DFT results

At the DD-r²SCANH with spin-orbit coupling level, rhombohedral GaAlSe3 in R3m shows a theoretical electronic band gap of 2.55 eV.
According to Boltzmann transport at a constant relaxation time (r²SCAN's bands fitted to HSE06's, with spin-orbit coupling), marcasite-type RuTe2 (temperature: 600, bands: hse06, doping: 21) has a S (p-type, 10²¹ cm⁻³, 600 K, constant τ) of 53 μV/K, a hole conductivity effective mass at p = 10²¹ cm⁻³ and 600 K of 0.80 m₀, a hole complexity factor at 600 K and p = 10²¹ cm⁻³ of 1.2, a (S²σ)_max for hole doping (CRTA, τ = 10 fs, T = 600 K) of 12.7 μW/(cm K²), a peak thermoelectric power factor (PF) for holes along the most favourable axis at 600 K with a constant relaxation time of 10 fs of 15.2 μW/(cm K²) and a peak σS² along the most favourable axis relative to σS² along the least favourable axis at equal p-type doping (600 K) of 1.6.
According to r2SCAN, orthorhombic MgZnBr4 (201) in Cmcm has a surface energy σ of 0.12 J/m².
According to r2SCAN, CaSiO3-walstromite has a mean atomic volume of 12.5 Å³ per atom. When CaSiO3 (P-1) is measured, the volume is 13.36 Å³/atom (diffraction).